First-principles data

In2Mg (C2/m); PBEsol (remark: doubtful); density of states within about 0.2 eV of the Fermi level: 0.422 states/eV per atom
tetragonal GeInLa2 (No. 123); r²SCAN (remark: without LO-TO splitting); highest zone-center phonon: 144 cm-1
rhombohedral Al3CoTa2 (No. 166); HSE06; density of states within about 0.2 eV of the Fermi level: 0.508 states/eV per atom; shear modulus (Hill average): 110.7 GPa; Young's modulus (Hill average): 277.7 GPa; elastic constant C11: 315.7 GPa; elastic constant C12: 124.3 GPa; elastic constant C13: 112.0 GPa
orthorhombic BaBi2CaZn (No. 36); HSE06; calculated smallest direct gap: 0.493 eV
trigonal Ca2CdO3 (No. 164); r²SCAN (remark: without LO-TO splitting); highest zone-center phonon: 506 cm-1
monoclinic Cu3In2O6Y (No. 12); PBEsol; volume: 14 Å³/atom
Pb2SnS2Te (P-3m1); SCAN; formation energy: -0.4 eV/atom
hexagonal CuInSn (No. 186); HSE06; calculated band gap: 0.0 eV
tetragonal FeOPdTe (No. 129), -1% axial strain in the [110] direction; MACE-MPA-0 (machine-learned potential) (remark: doubtful: this method may have relaxed the cell to another structure than the given one; without LO-TO splitting); highest zone-center phonon: 485 cm-1
tetragonal AlTi4 (No. 87), keeping the Zr4Al lattice; HISS; density of states within about 0.2 eV of the Fermi level: 0.595 states/eV per atom; spin polarisation near the Fermi level: -47.64 %; largest spin moment on one atom: 1.082 μB
cubic ordered ScSb0.75As0.25 (No. 221); LDA; shear modulus (Hill average): 43.50 GPa; Young's modulus (Hill average): 110.7 GPa; highest zone-centre vibration of the computed cell: 251.9 cm⁻¹; energy of mixing from ScSb and ScAs in the Fm-3m structure: 44.65 meV/atom; Poisson's ratio (Hill average): 0.273; longitudinal speed of sound in a polycrystal: 4.940 km/s
CaGe (Cmcm); r²SCAN (remark: doubtful); mean Fermi velocity: 3.963 10⁵ m/s
TlNO3 (R3m); HSE06; volume: 18 Å³/atom [lab value: TlNO3 (Pnma): volume 15.61 Å³/atom (300 K, diffraction)]
orthorhombic AuLaPdPt (No. 47); PET-OMAD-S (machine-learned potential); formation energy: -0.7 eV/atom
monoclinic Cs3La3S5Te (No. 8); TM (remark: doubtful); electron effective mass: 0.72 m_e
hexagonal Cs2NaP (No. 194); AM05; formation energy: -0.3 eV/atom